{"formula": "Mg4BeS5", "sg": "#119", "xc": "r²SCAN+rVV10", "volume [Å³/atom]": 20.7}
{"formula": "V10CoNi", "sg": "C2/m", "xc": "MACE-MPA-0 (machine-learned potential)", "volume [Å³/atom]": 12.9}
{"formula": "rock-salt calcium monotelluride", "xc": "r2SCAN", "volume [Å³/atom]": 32.6, "experimental value": "volume = 31.93 Å³/atom (diffraction)"}
{"formula": "ordered In0.25Ga0.25Al0.5N", "sg": "#121", "xc": "r2SCAN", "volume [Å³/atom]": 11.8}
{"formula": "Cd2SnGeAs4", "sg": "I-42m", "xc": "r2SCAN", "volume [Å³/atom]": 26.8}
{"formula": "Ca2SiTe4", "sg": "#121", "xc": "r2SCAN", "volume [Å³/atom]": 42.1}
{"formula": "ordered In0.5Al0.5As0.75Sb0.25", "sg": "#38", "xc": "LDA", "volume [Å³/atom]": 26.3}
{"formula": "SnAuMg2", "sg": "#123", "xc": "LDA", "volume [Å³/atom]": 19.6}
{"formula": "Mo2WTaN4", "sg": "#164", "case": "P = 12 GPa", "xc": "PBEsol", "volume [Å³/atom]": 9.7}
{"formula": "CoRuLaB2", "sg": "#119", "xc": "HSE12s", "volume [Å³/atom]": 14.5}
{"formula": "Si5C", "sg": "P3m1", "case": "+0.8% biaxial strain in the (0001) plane", "xc": "Tersoff (force field)", "volume [Å³/atom]": 16.5}
{"formula": "ordered Mg0.5Cd0.5CoO2", "sg": "#160", "xc": "PBEsol", "remark": "not the ground state", "volume [Å³/atom]": 12.3}
{"formula": "stannous selenide (SnSe)", "sg": "#166", "xc": "rVV10", "volume [Å³/atom]": 30.0, "experimental value": "SnSe (Fm-3m): volume = 27.27 Å³/atom (diffraction)"}
{"formula": "ordered Hg0.5Zn0.5Se", "sg": "#122", "case": "P = 4.5 GPa", "xc": "Stillinger-Weber (force field)", "volume [Å³/atom]": 23.6}
{"formula": "YSeCl", "sg": "#59", "xc": "LDA", "volume [Å³/atom]": 26.5}
{"formula": "Ga2Ru", "sg": "#70", "case": "P = 3 GPa", "xc": "r2SCAN", "volume [Å³/atom]": 13.8}